Calculated properties

Task: estimate the DFT-PBE result for Sn<sub>2</sub>ZnNa<sub>6</sub> (#12) ((010) plane strained biaxially by +1.2%).
Answer: calculated energy band gap 0.00 eV

Q: What does DFT-PBEsol give for orthorhombic Cu<sub>3</sub>Ba<sub>2</sub>YO<sub>7</sub>?
A: The mean atomic volume is 13.0 Å^3/atom.
When Cu3Ba2YO7 (Pmmm) is measured, the volume is 13.24 Å³/atom (diffraction).

Q: What does PET-OMat-S (machine-learned potential) give for a two-dimensional crystal of ordered W<sub>0.5</sub>Mo<sub>0.5</sub>Te<sub>2</sub> (both in-plane lattice constants changed by +1.6%) (remark: without LO-TO splitting)?
A: The highest optical phonon frequency at Γ is 276 cm⁻¹.

Task: estimate the DFT (LDA) result for Ru2Ni (P4/nmm) (+2% biaxial strain in the (100) plane).
Answer: electronic DOS in a window of about ±0.2 eV centered on the Fermi energy 1.330 states/eV per atom